{"formula": "BeZnO2", "sg": "I-42d, tetragonal", "case": "(110) facet, 4.6 Å thin film", "xc": "HSE06@PBE", "electron affinity [eV]": 3.3}
{"formula": "In2TeSe", "sg": "R3m, rhombohedral", "case": "isolated sheet, N = 3 layers", "xc": "PBEsol+D3(BJ)", "remark": "doubtful", "electron affinity [eV]": 4.3}
{"formula": "In3As2Sb", "sg": "I-4m2", "case": "(100) surface, 6.6 Å film", "xc": "PW91", "electron affinity [eV]": 4.4}
{"formula": "B1 calcium selenide", "case": "(110) facet, 10.5 Å thin film", "lab value": "CaSe (Fm-3m): electron affinity = 2.32 eV (temperature dependence of conductivity and thermionic emission)", "xc": "DFT-LDA", "electron affinity [eV]": 2.9}
{"formula": "BiSb3S3Te3", "case": "neutral sulfur-on-tellurium antisite defect (S_{Te}) (site 1 of 3) in a sheet, calculated in a cell of 20 atoms", "xc": "GGA-PBEsol", "remark": "doubtful", "electron affinity [eV]": 4.9}
{"formula": "ScInO3", "sg": "R-3, rhombohedral", "case": "(11-20) facet, 10.7 Å thin film", "xc": "GGA-PBEsol", "electron affinity [eV]": 4.0}
{"formula": "TiNbO4", "sg": "P-421m, tetragonal", "case": "(100) facet, 9.5 Å thin film", "xc": "r²SCAN", "electron affinity [eV]": 4.6}
{"formula": "CdBrI", "sg": "P3m1, trigonal", "case": "isolated sheet, N = 2 layers", "xc": "r²SCAN+rVV10", "remark": "doubtful", "electron affinity [eV]": 4.1}
{"formula": "scheelite-type YAsO4", "sg": "I41/a", "case": "(001) surface, 11.1 Å film", "xc": "r²SCAN", "electron affinity [eV]": 3.2}
{"formula": "AgBP2S6", "sg": "C2, monoclinic", "case": "isolated sheet, 1 layer thick", "xc": "PW91", "electron affinity [eV]": 4.4}
{"formula": "Sn2SSe3", "case": "sheet", "xc": "GGA-PBEsol", "remark": "doubtful", "electron affinity [eV]": 5.3}
{"formula": "In2GaAs3", "sg": "Imm2, orthorhombic", "case": "(010) facet, 12.6 Å thin film", "xc": "DFT-LDA", "electron affinity [eV]": 4.4}